DFT results

formula; space group; case; observed; theory; remark; result
ordered In0.2Ga0.4Al0.4N; #8; -; -; PET-MAD-S 1.6+D3(BJ) (machine-learned potential); -; B0 190 GPa
AlB5N6; #8; under biaxial strain of +2.4% in the (001) plane; -; MACE-MPA-0 (machine-learned potential); -; volume 6.9 A^3/atom
InBN2; #156; -; -; SevenNet-l3i5 (machine-learned potential); without LO-TO splitting; top zone-centre optical mode 1098 cm-1
ordered Sn0.5Ge0.5S0.5Se1.5; #156; -; -; r2SCAN; -; theoretical min. direct gap 0.788 eV
3R-MoSSe; -; -; -; LDA; -; reciprocal of the direction-averaged inverse hole effective mass 0.762 m_0
trititanium aluminide; #194; under biaxial strain of -0.75% in the (0001) plane; "unstrained Ti3Al (P63/mmc): density = 4.2 g/cm³; unstrained Ti3Al (α2, D0_19, P63/mmc): a = 5.782, c = 4.629 Å"; PBEsol; -; "a-axis length 5.640 angstrom; unit cell dimension c 4.623 angstrom; density 4.448 g cm⁻³; nearest-neighbor distance averaged over all atoms 2.777 angstrom; minimum first-shell distance around Ti 2.766 angstrom; maximum first-shell bond length around titanium 2.874 angstrom"
tetragonal indium(II) telluride; #140; under uniaxial strain of -2.25% in the [110] direction; -; vdW-DF-C09; -; minimum optical phonon frequency ω_min at the Γ point (imaginary modes negative) 17.27 cm-1
InGaP2; P3m1; -1.5% biaxial strain in the (0001) plane; -; PBEsol; -; "strain energy 5.192 meV per atom; average in-plane normal stress (+ tensile, − compressive) -2.497 GPa"
HfWO5; I4mm; -; -; PW91; -; ΔHf -2.70 eV per atom
MgNiO2; R-3m; +2.4% biaxial strain in the (0001) plane, other dimensions held; -; PW91; -; maximum local spin moment 1.549 Bohr magnetons
ordered Ge0.5Si2.5N4; #6; under biaxial strain of -3% in the (001) plane; -; GFN1-xTB (tight binding); -; CBM effective mass 0.78 m_0
alpha-trilithium nitride; -; -; band gap = 2.18 eV (hexagonal alpha-Li3N, single crystal, optical measurement); GW (G0W0@PBE); -; theoretical Eg 1.68 eV
Mo2Sn3S10; #12; -; -; rev-vdW-DF2; -; volume 21.2 A^3/atom
K2Au2I3Cl3; Fmm2; -; -; PET-MAD-S 1.6+D3(BJ) (machine-learned potential); without LO-TO splitting; top zone-centre optical mode 343 cm-1
Cs2SnBrClI4; #107; under biaxial strain of +1.5% in the (001) plane; -; LDA; -; volume 36.1 A^3/atom
silver sesquioxide; #43; under uniaxial strain of -1% in the [001] direction; -; PBE; -; reciprocal of the direction-averaged inverse hole effective mass 3.112 m_0
PbCdI4; #156; -; -; PBE+D3(BJ); -; "stiffness matrix element C13 8.58 GPa; stiffness matrix element C33 20.64 GPa; stiffness matrix element C44 5.85 GPa; VRH Poisson's ratio 0.295"
GeSi3C4; P3m1; on the lattice of PbSi3C4; -; optB88-vdW; -; theoretical Eg 2.01 eV
Al2Cd; #139; -; -; r2SCAN; -; volume 18.2 A^3/atom
ordered ZnS0.5Se0.5; #216; -; -; PBE; -; energy difference ΔE with respect to the P-4m2 ordered configuration 2.491 meV per atom
NbP; I41md; -; bulk modulus = 207 GPa (synchrotron XRD in a diamond anvil cell); r2SCAN; -; B0 196 GPa
CdIn2S4; Fd-3m; -; static permittivity = 17; PBEsol; doubtful; εs 13.5
ordered PbS0.5Se0.5; #129; under biaxial strain of +0.75% in the (001) plane; -; PBEsol; -; volume 27.5 A^3/atom
ordered Mo0.5W0.5FeGa2Ge2; #121; -; -; LDA; -; volume 15.2 A^3/atom